Formula	Symmetry	Case	Functional	Calculated E_gap [eV]	experiment
Ti2MoAu	Fm-3m	(110) surface, 8.9 Å film	DFT-HSE06	0.00	-
La5Ag4Cu (101) surface	No. 123	14.5 Å thin film	BEEF-vdW	0.00	-
SrO4Cl2	No. 68	-	HSE06+D3	4.36	-
RbBr2Cl	No. 8	-	DFT-PBEsol	2.11	-
AgInTe2 (silver indium telluride)	No. 122	-	DFT-HSE06	0.99	band gap = 0.96 eV
SrCaTe4	P4/nbm	(100) surface, 3.4 Å film	DFT-HSE06	1.58	-
Ca2CdSbBi	No. 36	-	DFT-HSE06	0.43	-
Cu2InSn (100) surface	No. 59	4.1 Å thin film	DFT-HSE06	0.00	-
LiNbO2 (lithium niobite)	No. 160	(11-20)-oriented surface, 10.1 Å thin film	HISS+SOC	1.17	-
TiRhCu2	No. 139	-	DFT-HSE06	0.00	-
Ca3MgAg2 (110) surface	No. 123	10.3 Å thin film	DFT-HSE06	0.00	-
CuO2Br (11-20) surface	No. 166	7.9 Å thin film	DFT-HSE06	0.00	-